Simulation summary

formula; space group; functional; volume [Å3/atom]; measured
GeSiTaTi; Pmn21; PET-MAD-S 1.6 (machine-learned potential); 16.0; -
Ta5As4; I4/m; DFT (PBEsol); 18.0; volume = 18.29 Å³/atom (diffraction)
anatase HfO2; I41/amd; SevenNet-0 (machine-learned potential); 14.2; HfO2 (P21/c): volume = 11.53 Å³/atom (diffraction)
ordered Hf0.5Zr0.5O2; I41/a; DFT (PBEsol); 10.9; -